We ran DFT (PBEsol) on Hg2Ge2Sb3As (space group C2) and found that its V/N is 29.5 A^3/atom. We ran AM05 on tetragonal Al<sub>5</sub>HfTaTi (space group No. 123) and found that its V/N is 16.4 A^3/atom. We ran SevenNet-l3i5 (machine-learned potential) on hexagonal HfSi (space group No. 194) and found that its V/N is 24.2 A^3/atom. Experiment gives HfSi (Pnma) a volume of 16.97 Å³/atom (diffraction). When Ca2Cu2Ge2C (space group C2/m) is calculated with hybrid DFT (HSE06), the V/N is 17.7 A^3/atom. When SrIr2In2 (space group I4/mmm) is calculated with DFT (r2SCAN), the V/N is 22.5 A^3/atom. When tetragonal CdNaPO<sub>4</sub> (space group No. 82) is calculated with DFT (PBEsol), the V/N is 15.5 A^3/atom. Experimentally, CdNaPO4 (Pna21) has a volume of 12.71 Å³/atom (diffraction). We ran DFT (PBEsol) on rhombohedral ordered AlAs<sub>0.5</sub>Sb<sub>0.5</sub> (space group No. 160) (+1% uniaxial strain along [0001]) and found that its V/N is 26.1 A^3/atom. We ran DFT (PBEsol) on trigonal PdRh<sub>2</sub>Mg<sub>6</sub> (space group No. 164) and found that its V/N is 16.6 A^3/atom. We ran hybrid DFT (HSE06) on tetragonal ordered Sr<sub>0.8</sub>Ca<sub>0.2</sub>S (space group No. 139) and found that its V/N is 26.7 A^3/atom. When tetragonal InCuCa<sub>2</sub>S<sub>4</sub> (space group No. 121) is calculated with DFT (PBEsol), the V/N is 25.1 A^3/atom. When cubic SnZnCo<sub>2</sub> (space group No. 225) (+1.6% biaxial strain in the (110) plane) is calculated with PET-OMat-S (machine-learned potential), the V/N is 13.8 A^3/atom. When tetragonal AlIr<sub>2</sub>Ti (space group No. 139) is calculated with DFT-LDA, the V/N is 13.8 A^3/atom. When tetragonal ZnBeSe<sub>2</sub> (space group No. 122) is calculated with PET-MAD-S 1.6 (machine-learned potential), the V/N is 19.7 A^3/atom. When Li2ThGeSeS3 (space group Pm) is calculated with DFT (PBEsol), the V/N is 20.9 A^3/atom. We ran r2SCAN+D3(BJ) on CsK2RbAu2P2 (space group Pm) and found that its V/N is 29.9 A^3/atom. We ran PET-MAD-S 1.6 (machine-learned potential) on Sr4Te3 (space group R-3m) and found that its V/N is 41.9 A^3/atom. When TiZrTaSe6 (space group P3m1) is calculated with vdW-DF3-opt2, the V/N is 22.5 A^3/atom. We ran DFT (PBEsol) on cubic AsCu<sub>3</sub> (space group No. 221) (at 3 GPa) and found that its V/N is 12.3 A^3/atom. As measured, AsCu3 (P-3c1) at ambient pressure has a volume of 13.48 Å³/atom (diffraction). When tetragonal Nb<sub>2</sub>TiZrSi<sub>2</sub> (space group No. 99) is calculated with DFT (PBEsol), the V/N is 17.0 A^3/atom. We ran DFT (r2SCAN) on NbTi2RuN4 (space group P3m1) and found that its V/N is 10.1 A^3/atom. When trigonal V<sub>2</sub>SnBaO<sub>8</sub> (space group No. 164) is calculated with BEEF-vdW, the V/N is 17.2 A^3/atom. When rhombohedral GeSb<sub>2</sub>Se<sub>4</sub> (space group No. 166) (at 0.5 GPa) is calculated with DFT-LDA, the V/N is 24.0 A^3/atom. When monoclinic Ag<sub>3</sub>ScAs<sub>2</sub>O<sub>8</sub> (space group No. 12) is calculated with hybrid DFT (HSE06), the V/N is 13.6 A^3/atom. When tetragonal Au<sub>3</sub>Mo<sub>2</sub>Mg (space group No. 123) is calculated with DFT (r2SCAN), the V/N is 16.4 A^3/atom.